We ran r2SCAN+rVV10 on rhombohedral tellurium in R$\bar{3}$m and found that its bulk modulus B$_0$ is 25 GPa. Experimentally, Te (trigonal chain structure, P3121) has a bulk modulus of 19.4 GPa (high-pressure x-ray diffraction).

When tetragonal Sc$_2$NbNi$_9$ in P4/mmm is calculated with DFT (r2SCAN), the bulk modulus B$_0$ is 181 GPa.